compound  space group  case  method  remark  effective mass of electrons [m_0]  measured
Ca2BiSbO6  C2/m  -  LAK  -  0.57  -
hexagonal Y2O3  P-3m1  ε = -3.6% along [1-100], all other strain components zero  TM  -  0.80  -
ZrGeO4  I41/a  -  r²SCAN  -  1.00  -
C16H6F4N2O2  P21/c  at 2 GPa  HSE06+D3(BJ)  -  3.99  -
SnGeO3  R-3  +2% uniaxial strain parallel to [11-20]  r²SCAN+rVV10  doubtful  0.86  -
C5FeO5  C2/c  at 2 GPa  mTASK  -  3.74  -
MoSe2  P-6m2  at 2 GPa  r²SCAN+rVV10  -  0.56  MoSe2 (1H monolayer, P63/mmc): electron mass = 0.8 m_e (monolayer, temperature dependence of Shubnikov-de Haas oscillation amplitude)
Pb4CaTe5  R-3m  -  TM  -  0.18  -
Ge4H8N2S2  C2/c  -  rVV10  -  0.60  -
AgNbO3  R-3  -  TASK  -  1.67  -
SrZnO2  R-3m  -  vdW-DF2  -  0.48  -
N2O  Pnma  at 8 GPa  rev-vdW-DF2  doubtful  1.98  -
NaBe4P3  R-3m  -  PBEsol  -  0.35  -
SbInF6  R-3  -2.25% biaxial strain in the (0001) plane  HSE06  doubtful: it relaxed to a cell whose proportions differ from the given one's by over 8%  0.56  -
NbOBrI2  C2/m  biaxial ε_∥ = +1%, (010) plane  r²SCAN+D3(BJ)  -  2.12  -
KScTe2  R-3m  -  HSE12  -  0.56  -